Simulation summary

| formula | space group | case | method | remark | bulk modulus K [GPa] | lab value |
|---|---|---|---|---|---|---|
| K2TlBr3 | Immm | - | vdW-DF2 | - | 18 | - |
| C₆Cl₆ | P2₁/c | - | PET-MAD-S 1.6+D3(BJ) (machine-learned potential) | - | 11 | bulk modulus = 8.4 GPa (experimental value quoted from Vaidya and Kennedy 1971) |
| Ba₂MgSO₆ | Fm-3m | - | PBEsol | - | 138 | - |
| Sc3Sb2Se | Immm | - | optB88-vdW | - | 71 | - |
| aluminum palladium telluride AlPd₆Te | P4/mmm | - | HSE06 | - | 160 | - |
| Rb₂ZnCl₂Br₂ | I4/mmm | - | PBEsol | - | 20 | - |
| CuAlSiO₄ | I-4 | - | r2SCAN | - | 97 | - |
| SrTeWO6 | P3 | on the lattice of BaTeWO6 | PET-OMat-S (machine-learned potential) | - | 37 | - |
| calcium cadmium copper oxide CaCdCu₄O₆ | P2₁/m | - | SevenNet-l3i5 (machine-learned potential) | - | 65 | - |
| Mn₄FePtCo₄ intermetallic | P4mm | - | MACE-MPA-0 (machine-learned potential) | - | 155 | - |
| GdNbS4 | C2/c | - | SevenNet-l3i5 (machine-learned potential) | - | 66 | - |
| Sr2Mn2CP2 | C2/m | - | PET-OMat-S (machine-learned potential) | - | 70 | - |
| SrIn₆Zn₄ intermetallic | P-6m2 | - | r2SCAN | - | 49 | - |
| Y₃FeIn₅ intermetallic | P-62m | - | MACE-MPA-0 (machine-learned potential) | not the ground state | 62 | - |
| Hf6CoSe2 | P-62m | - | HSE06 | - | 140 | - |
| scandium hafnium nitride Sc₃HfN₄ | Cmmm | - | MACE-MPA-0 (machine-learned potential) | - | 217 | - |